Computed values

formula & symmetry & case & functional & remark & result & measured \\
\hline
TiSSe & P3m1 & - & PBE+D3(BJ) & - & density 4.461 g/cm^3; mean NN distance 2.476 Å; unit cell dimension a 3.415 Å; unit-cell edge length c 11.71 Å; average distance from the Ti site to its 6 nearest neighbors 2.477 Å & - \\
pyrochlore Ca2Nb2O7 & - & +1% (110) biaxial strain & MACE-MPA-0+D3(BJ) (machine-learned potential) & - & strain energy 2.383 meV atom⁻¹; ⟨σ∥⟩ (tension positive) 2.845 GPa & - \\
SnZnSe2 & - & sheet & r2SCAN & - & me* 0.29 m_0 & - \\
cubic perovskite BaTiO3 & - & +2% (001) biaxial strain & GW (G₀W₀@PBE) & - & calculated lowest direct band-gap energy E_dir 2.993 eV & unstrained BaTiO3 (Pm-3m): band gap 3.41 eV (thermal gap from high-temperature equilibrium conductivity (above 600 C), conductivity minimum vs PO2) \\
Cs2Ni2O3 & P21/c & - & PBE+U & - & unit cell dimension a 5.999 Å; unit cell dimension b 9.249 Å; unit-cell edge length c 7.963 Å; lattice parameter β (conventional cell) 121.8 ° & - \\
BaO2 & I4/mmm & on the lattice of SrO2 & HSE06 & - & calculated electronic band gap 4.12 eV & - \\
In4SbAs3 & P-43m & - & GFN1-xTB (tight binding) & - & atomic volume 29.7 A^3/atom & - \\
MnB2 & P6/mmm & - & r2SCAN & not the ground state; doubtful & softest optical mode frequency at q = 0 (negative if unstable) 340.7 1/cm & - \\
L10 FePt & P4/mmm & at 5 GPa & r2SCAN & - & electronic DOS in a window of about ±0.2 eV centered on the Fermi energy 0.583 states/eV per atom; Fermi-surface average of vF 5.720 10⁵ m/s; spin polarization near the Fermi level -51.59 %; largest local magnetic moment (spin contribution) 3.189 μ_B & FePt (P4/mmm): ordered moment 2.8 μB (for Fe, by neutron diffraction, on a bulk sample) \\
Ca2AlTaO6 & I4/m & - & GW (G₀W₀@PBEsol) & - & calculated electronic band gap 6.08 eV & - \\
zirconium titanium platinum silicide (Zr2TiPtSi4) & Pm & +1% (001) biaxial strain & r2SCAN & doubtful & ⟨σ∥⟩ (tension positive) 0.363 GPa & - \\
V-Ru compound V3Ru & Fm-3m & - & PBEsol & - & density 8.188 g/cm^3; mean NN distance 2.557 Å; unit cell dimension a 5.906 Å; average distance from the Ru site to its 8 nearest neighbors 2.557 Å & - \\
Al4NPAs2 & Cm & +1.5% (001) biaxial strain & MACE-MPA-0 (machine-learned potential) & - & strain energy 2.795 meV atom⁻¹; ⟨σ∥⟩ (tension positive) 1.572 GPa & - \\
ZrNbN2 & P3m1 & - & PET-MAD-S 1.6 (machine-learned potential) & - & formation energy -1.55 eV per atom & - \\
CuSb2GaTe5 & P3m1 & - & optB88-vdW & - & electronic DOS in a window of about ±0.2 eV centered on the Fermi energy 0.298 states/eV per atom & - \\
SrSc2PbO6 & P4/mmm & - & PBEsol & - & calculated electronic band gap 0.00 eV & - \\
SrTiGeO5 & P21/c & - & PBEsol & - & me* 1.04 m_0 & - \\
zirconium tungsten oxide (ZrWO2) & P-6 & - & PBE & - & atomic volume 12.1 A^3/atom & - \\
SbBP2 & P3m1 & at 1.5 GPa & rev-vdW-DF2 & - & electronic DOS in a window of about ±0.4 eV centered on the Fermi energy 0.283 states/eV per atom & - \\
TiGeO4 & Pnc2 & - & SevenNet-0 (machine-learned potential) & - & atomic volume 10.0 A^3/atom & - \\
Tb-Ni-Ga compound TbNiGa & Pnma & - & PBE & - & unit cell dimension a 6.873 Å; unit cell dimension b 4.295 Å; unit-cell edge length c 7.353 Å & - \\
D022-TiGa3 & I4/mmm & -1% [110] uniaxial strain & PET-OMat-S (machine-learned potential) & - & strain energy 0.969 meV atom⁻¹; uniaxial stress (tension positive) -1.972 GPa & - \\
Mn-Fe-Pd-Ni compound Mn2Fe3PdNi4 & P4mm & +1.5% [110] uniaxial strain & SevenNet-0 (machine-learned potential) & - & atomic volume 12.1 A^3/atom & - \\
zirconium titanium oxide (ZrTi3O8) & Immm & +2% (001) biaxial strain & PET-OMat-S (machine-learned potential) & - & atomic volume 11.7 A^3/atom & - \\
AgAlSb4O12 & P2/m & - & PET-OMat-S (machine-learned potential) & - & atomic volume 12.3 A^3/atom & - \\
CaCd2As2 & P-3m1 & -1.5% biaxial strain in the (0001) plane & PBEsol+D3 & - & softest optical mode frequency at q = 0 (negative if unstable) 69.95 1/cm & - \\
Pb-Sn compound PbSn & F-43m & - & PET-OMat-S (machine-learned potential) & without LO-TO splitting & ω_max(Γ) 134 1/cm & - \\
B3N2P & Imm2 & - & r2SCAN & - & formation energy -0.60 eV per atom & - \\
Fe-Co-Pt compound Fe2Co3Pt3 & P4mm & +1% [100] uniaxial strain & RPBE & - & electronic DOS in a window of about ±0.2 eV centered on the Fermi energy 0.778 states/eV per atom; spin polarization near the Fermi level -47.10 %; largest local magnetic moment (spin contribution) 2.949 μ_B & - \\
α-quartz SiO2 & P3_221 & +1.6% (0001) biaxial strain & PBE0@PBE & - & calculated electronic band gap 8.20 eV & unstrained SiO2 (quartz, P3121): band gap 9.0 eV (approximate) \\
Hf2CS2 & I4/mmm & - & optB88-vdW & - & calculated electronic band gap 0.00 eV & - \\
niobium sulfide (Nb2S5) & Cmmm & - & PBEsol & doubtful: it includes the strain energy of another functional's geometry & relative energy vs. the I4/mmm polymorph -150.1 meV atom⁻¹ & - \\